Calculated properties

compound & space group & system & theory & remark & result & lab value \\
\hline
BaSn$_3$O$_4$ & P$\bar{6}$2c, No. 190 & - & PBEsol+D3(BJ) & doubtful: it includes the strain energy of another functional's geometry & formation energy from the elements -1.85 eV atom⁻¹ & - \\
chalcopyrite LiInTe$_2$ & - & +1.6% biaxial strain in the (110) plane & PBEsol+D3(BJ) & - & cell volume per atom 31.2 Å³/atom & - \\
MgCdSe$_2$ & R3m, No. 160 & -1.2% uniaxial strain along [0001] & B3LYP & - & theoretical lowest direct band-gap energy E$_{dir}$ 2.648 eV & - \\
NiAs-type AuSn & - & +3% uniaxial strain along [1-100] & PBEsol+SOC & - & cell volume per atom 22.5 Å³/atom & unstrained AuSn (P63/mmc): volume = 22.35 Å³/atom (diffraction) \\
Cu$_2$Ag$_2$Zn & I4/mmm, No. 139 & - & r2SCAN & - & softest optical mode frequency at q = 0 (negative if unstable) 86.30 cm⁻¹ & - \\
TiCd$_2$ & P6/mmm, No. 191 & - & r2SCAN+SOC & - & net magnetic moment μ 0.46 μB/atom & - \\
Al$_2$O$_3$ & P6$_3$/mmc, No. 194 & at 4 GPa & PET-OMat-S (machine-learned potential) & - & lattice thermal conductivity at 300 K, averaged over x, y and z 15.76 W m⁻¹ K⁻¹; basal-plane (⊥ c) lattice thermal conductivity at T = 300 K 15.70 W m⁻¹ K⁻¹; c-axis lattice thermal conductivity at 300 K 15.88 W m⁻¹ K⁻¹; κ$_l$,avg (300 K, no isotope scattering) 15.77 W m⁻¹ K⁻¹ & Al2O3 (corundum, R-3c) at ambient pressure: thermal conductivity = 0.3 W/(cm K), or 30 W/(m K) (in the basal plane, 298 K), thermal conductivity = 38.9 W/(m K) (along c, 298 K); Al2O3 (α, R-3c) at ambient pressure: thermal conductivity = 36 W/(m K) (298 K, dense) \\
Cs$_2$SrSn$_2$Se$_2$S$_2$ & C2/m, No. 12 & - & HSE06 & - & ρ 4.353 g/cm^3; mean nearest-neighbour (NN) spacing 2.879 Å; lattice parameter along the a axis 18.69 Å; lattice parameter b 4.165 Å; c lattice constant 8.777 Å; angle between the a and c axes of the conventional cell 114.8 deg & - \\
Ag2LuGaSe2Te2 & C2 & - & PET-MAD-S 1.6 (machine-learned potential) & - & G$_{Hill}$ 9.87 GPa; polycrystalline Young's modulus (Hill) 27.59 GPa; Poisson's ratio ν$_H$ in the Hill approximation 0.397; v$_L$ (polycrystal) 3.083 km s⁻¹; S-wave velocity of the polycrystalline material 1.273 km s⁻¹; elastic-constant Debye temperature T$_D$ 138.4 K & - \\
Sr$_4$Se$_3$Te & I4/mmm, No. 139 & on the lattice of Ba4Se3Te & HSE06 & - & theoretical lowest direct band-gap energy E$_{dir}$ 3.001 eV & - \\
V$_5$Pt & Cmmm, No. 65 & - & SevenNet-0 (machine-learned potential) & without LO-TO splitting & highest optical phonon frequency at Γ 244 cm⁻¹ & - \\
Sc$_3$InAlN$_5$ & R3m, No. 160 & - & PET-OMAD-S (machine-learned potential) & - & formation energy from the elements -1.43 eV atom⁻¹ & - \\
CdTi$_4$SnC$_2$ & P$\bar{6}$m2, No. 187 & - & PBEsol & - & softest optical mode frequency at q = 0 (negative if unstable) 68.11 cm⁻¹; phonon-induced electrical resistivity parallel to the basal plane at 300 K 11.80 μΩ cm; phonon-induced electrical resistivity in the c direction at 300 K 83.49 μΩ cm; λ 0.169; electron mean free path at 300 K 11.89 nm & - \\
K2CdSiS4 & I-42m & - & HSE06 & - & softest optical mode frequency at q = 0 (negative if unstable) 67.91 cm⁻¹ & - \\
LiGaSn$_2$O$_6$ & R3, No. 146 & - & PBEsol & - & cell volume per atom 10.9 Å³/atom & - \\
zinc-blende ZnS & - & -0.5% biaxial strain in the (111) plane & SCAN & - & theoretical energy band gap 2.67 eV & unstrained ZnS (β, F-43m): band gap = 3.66 eV \\
La$_2$TiTe & R$\bar{3}$m, No. 166 & - & PBEsol+SOC & not the ground state & average DOS within approximately ±0.2 eV of the Fermi level 1.570 states/eV per atom; largest atomic spin magnetic moment 1.250 μB; max. abs. orbital moment on a single atom 0.033 μB & - \\
HgTe & P4$_2$/mnm, No. 136 & +1.5% biaxial strain in the (001) plane, other dimensions held & Stillinger-Weber (force field) & - & total energy per atom referenced to zero strain 4.002 meV per atom; average in-plane stress (tensile positive) 1.147 GPa & - \\
KLi$_5$H$_4$At$_2$ & C222, No. 21 & - & optB88-vdW & - & formation energy from the elements -0.66 eV atom⁻¹ & - \\
InGa$_2$P$_2$Sb & Cm, No. 8 & - & LDA & - & average DOS within approximately ±0.4 eV of the Fermi level 0.071 states/eV per atom & - \\
Ga$_5$AlN$_2$Sb$_4$ & P3m1, No. 156 & - & PBEsol & - & softest optical mode frequency at q = 0 (negative if unstable) -33.21 cm⁻¹ & - \\
CdTa2O6 & C2/m & - & HSE06 & - & theoretical lowest direct band-gap energy E$_{dir}$ 5.459 eV; directional harmonic mean hole mass ⟨1/m$_h$*⟩⁻¹ 1.151 m_0 & - \\
K$_2$CdGeS$_4$ & C2, No. 5 & - & PBEsol & - & softest optical mode frequency at q = 0 (negative if unstable) 55.78 cm⁻¹; average ε$_∞$ 4.682; long-wavelength index of refraction (isotropic average) 2.164 & - \\
YbHgSn & P63mc & +2% biaxial strain in the (0001) plane & PBEsol & without LO-TO splitting & highest optical phonon frequency at Γ 130 cm⁻¹ & - \\
PbSi$_2$CGe$_2$ & P3m1, No. 156 & +3% biaxial strain in the (11-20) plane, other dimensions held & r2SCAN & - & average DOS within approximately ±0.2 eV of the Fermi level 0.062 states/eV per atom; total energy per atom referenced to zero strain 21.84 meV per atom; average in-plane stress (tensile positive) 5.308 GPa & - \\
ReAg$_8$ & I4/mmm, No. 139 & - & PBEsol & - & average DOS within approximately ±0.2 eV of the Fermi level 0.596 states/eV per atom; spin polarization near the Fermi level -7.75 %; G$_{Hill}$ 31.56 GPa; polycrystalline Young's modulus (Hill) 87.72 GPa; elastic stiffness constant C$_{11}$ 181.1 GPa; elastic stiffness constant C$_{12}$ 89.77 GPa & - \\
Ga$_3$AlN$_2$P$_2$ & Cm, No. 8 & - & PBEsol & - & softest optical mode frequency at q = 0 (negative if unstable) 77.64 cm⁻¹ & - \\
Pb$_5$S$_4$Te & C2/m, No. 12 & - & r2SCAN & - & theoretical energy band gap 0.79 eV & - \\
TiTaSnSe6 & P3m1 & - & vdW-DF2 & - & cell volume per atom 26.7 Å³/atom & - \\
Cd$_4$ZnSeTe$_4$ & I$\bar{4}$m2, No. 119 & -2.25% biaxial strain in the (001) plane, other dimensions held & r2SCAN0 & - & theoretical energy band gap 2.49 eV & - \\
V$_2$Mn & I4/mmm, No. 139 & -1.5% biaxial strain in the (110) plane & HISS & - & average DOS within approximately ±0.2 eV of the Fermi level 0.350 states/eV per atom; ⟨v$_F$⟩ 5.728 10⁵ m/s; total energy per atom referenced to zero strain 7.657 meV per atom; average in-plane stress (tensile positive) -7.095 GPa & - \\
MgTe & R-3m & +0.5% biaxial strain in the (0001) plane & r2SCAN+D3(BJ) & - & strain component in the direction normal to (0001) -0.279 % & - \\